Task: estimate the vdW-DF3-opt2 result for T′-Nd2CuO4 (remark: without LO-TO splitting).
Answer: highest zone-center phonon 507 cm⁻¹
Measurements on it find a highest zone-centre phonon of 510 cm⁻¹ (single crystal, 300 K, infrared reflectance).

Task: estimate the PBE+D3 result for YLF (LiYF4) (remark: without LO-TO splitting).
Answer: highest zone-center phonon 457 cm⁻¹
As measured, it has a highest zone-centre phonon of 447 cm⁻¹ (Raman).

Task: estimate the BLYP result for CaWO4 (I4_1/a, no. 88) (remark: without LO-TO splitting).
Answer: highest zone-center phonon 875 cm⁻¹
When it is measured, the highest zone-centre phonon is 911 cm⁻¹ (room-temperature Raman scattering).

Task: estimate the PET-OMat, harmonic, on a structure that the potential relaxed and DFT didn't result for olivine LiNiPO4 (remark: without LO-TO splitting).
Answer: highest zone-center phonon 1095 cm⁻¹

Task: estimate the revTPSS result for α-GaN (remark: without LO-TO splitting).
Answer: highest zone-center phonon 669 cm⁻¹
In the lab, it shows a highest zone-centre phonon of 692 cm⁻¹ (300 K, inelastic x-ray scattering).

Q: What does revPBE give for CoSb3 (Im-3, no. 204) (remark: without LO-TO splitting)?
A: The highest zone-center phonon is 252 cm⁻¹.
When it is measured, the highest zone-centre phonon is 275 cm⁻¹ (skutterudite, highest infrared-active F_u mode, far-infrared spectroscopy).

Task: estimate the PET-OMAD, harmonic, on a structure that the potential relaxed and DFT didn't result for rock salt AgF (Fm-3m, no. 225) (remark: without LO-TO splitting).
Answer: highest zone-center phonon 201 cm⁻¹
Experimentally, it has a zone-centre TO phonon of 5.1 THz (NaCl structure).

Task: estimate the PET-MAD, harmonic, on a structure that the potential relaxed and DFT didn't result for tetragonal Na3PS4 (P-421c) (remark: without LO-TO splitting).
Answer: highest zone-center phonon 546 cm⁻¹
As measured, it has a highest zone-centre phonon of 570 cm⁻¹ (powder, 100 K, Raman).

Q: What does PBE0 give for tetragonal BiOI (P4/nmm, no. 129) (remark: without LO-TO splitting)?
A: The highest zone-center phonon is 472 cm⁻¹.

Q: What does AM05 give for huebnerite MnWO4 (remark: without LO-TO splitting)?
A: The highest zone-center phonon is 790 cm⁻¹.
When MnWO4 (P2/c) is measured, the highest zone-centre phonon is 885 cm⁻¹ (wolframite, highest Raman-active mode (Ag); infrared modes not listed, Raman spectroscopy).

Q: What does OFR2 give for orthorhombic Sb2S3 (remark: without LO-TO splitting)?
A: The highest zone-center phonon is 335 cm⁻¹.

Q: What does GGA-PBEsol give for cubic BaF2 (Fm-3m, no. 225) (remark: without LO-TO splitting)?
A: The highest zone-center phonon is 241 cm⁻¹.
Measurements on it find a highest zone-centre phonon of 240.9 cm⁻¹ (fluorite, single crystal, 300 K, Raman spectroscopy).

Q: What does AM05 give for tetragonal SrWO4 (remark: without LO-TO splitting)?
A: The highest zone-center phonon is 920 cm⁻¹.
As measured, SrWO4 (I41/a) has a highest zone-centre phonon of 921 cm⁻¹ (room-temperature Raman scattering).

Q: What does LDA give for palmierite-type Ba3V2O8 (remark: without LO-TO splitting)?
A: The highest zone-center phonon is 877 cm⁻¹.

Q: What does optB88-vdW give for inverse spinel MgFe2O4 (Imma, no. 74) (remark: without LO-TO splitting)?
A: The highest zone-center phonon is 617 cm⁻¹.

Task: estimate the r2SCAN+D3 result for MgAl2O4 spinel (Fd-3m, no. 227) (remark: without LO-TO splitting).
Answer: highest zone-center phonon 778 cm⁻¹
Experimentally, it has a highest zone-centre phonon of 768 cm⁻¹ (cubic spinel, single crystal, confocal Raman).

Q: What does vdW-DF3-opt2 give for scheelite-type BaWO4 (I41/a) (remark: without LO-TO splitting)?
A: The highest zone-center phonon is 912 cm⁻¹.
Experimentally, it has a highest zone-centre phonon of 924 cm⁻¹ (scheelite, tetragonal, powder, Raman).

Task: estimate the HSEsol result for PbF2 (Fm-3m, no. 225) (remark: without LO-TO splitting).
Answer: highest zone-center phonon 251 cm⁻¹
In experiments on it, the highest zone-centre phonon is 257 cm⁻¹ (300 K, Raman scattering).

Q: What does r2SCAN+D4 give for 1T-ZrS2 (remark: without LO-TO splitting)?
A: The highest zone-center phonon is 328 cm⁻¹.
Experimentally, it has a highest zone-centre phonon of 334 cm⁻¹ (1T trigonal, 300 K, micro-Raman spectroscopy).

Task: estimate the SCAN result for Cs2SnI6 double perovskite (remark: without LO-TO splitting).
Answer: highest zone-center phonon 157 cm⁻¹

Task: estimate the MS2 result for Sn4As3 (R-3m, no. 166) (remark: without LO-TO splitting).
Answer: highest zone-center phonon 165 cm⁻¹
Measurements on Sn4As3 (R3m) find a highest zone-centre phonon of 178 cm⁻¹ (single crystal, polarized Raman).

Task: estimate the B3LYP result for Al2W3O12 (Pbcn, no. 60) (remark: without LO-TO splitting).
Answer: highest zone-center phonon 1057 cm⁻¹

Task: estimate the BLYP result for 3R-CuInO2 (remark: without LO-TO splitting).
Answer: highest zone-center phonon 604 cm⁻¹
Measurements on it find a highest zone-centre phonon of 678 cm⁻¹ (3-layer polytype, powder, Raman).

Q: What does r2SCAN+D4 give for trippkeite (CuAs2O4) (remark: without LO-TO splitting)?
A: The highest zone-center phonon is 787 cm⁻¹.
Measurements on it find a highest zone-centre phonon of 806.4 cm⁻¹ (tetragonal trippkeite (schafarzikite type), 295 K, Raman spectroscopy).